First-principles data

formula, space group, case, experiment, method, remark, result
c-boron monophosphide, -, (111)-plane biaxial strain: -4.5%, -, PBE, -, strain energy 72.47 meV atom⁻¹; direction-averaged in-plane stress σ_ip (positive for tension) -23.97 GPa
MnP-type IrSi, Pnma, -, formation enthalpy -128 kJ/mol (298 K), LAK, doubtful: it includes the strain energy of another functional's geometry, formation energy from the elements -0.7 eV per atom
trigonal GeSSe, P3m1, -, -, LDA, -, lowest optical phonon frequency at Γ (imaginary shown as negative) 123.6 cm⁻¹
tetragonal ordered Hf0.25Zr0.5Ti0.25O2, I-42m, -, -, r2SCAN, -, electron effective mass m* 2.95 mₑ
hexagonal Ag4CrSnO6, P6322, -, -, r2SCAN, -, maximum spin magnetic moment on a single atom 2.830 μ_B
In2GaSc3S9, -, sheet, -, HSEsol, -, calculated smallest direct gap 2.686 eV
B1 strontium monoxide, -, -, volume 14.99 Å³/atom (diffraction), SevenNet-0+D3(BJ) (machine-learned potential), -, cell volume per atom 17 Å3/atom
trigonal Hg3SeTe2, P3m1, -, -, r2SCAN, -, cell volume per atom 33 Å3/atom
MoWO5, I4mm, -, -, r2SCAN, -, DOS within ~0.2 eV of E_F 0.389 states/eV per atom
orthorhombic Ag3Cu2NiSn2, Pmm2, (010)-plane biaxial strain: -1%, -, LDA, doubtful, strain energy 1.700 meV atom⁻¹
CsCl-type cobalt monoaluminide, -, -, -, PBE, -, DOS within ~0.2 eV of E_F 0.398 states/eV per atom
orthorhombic ordered Ta0.2Nb0.8N, Amm2, (001)-plane biaxial strain: -0.8%, -, PBEsol, -, DOS within ~0.2 eV of E_F 0.112 states/eV per atom; strain energy 3.267 meV atom⁻¹; direction-averaged in-plane stress σ_ip (positive for tension) -6.005 GPa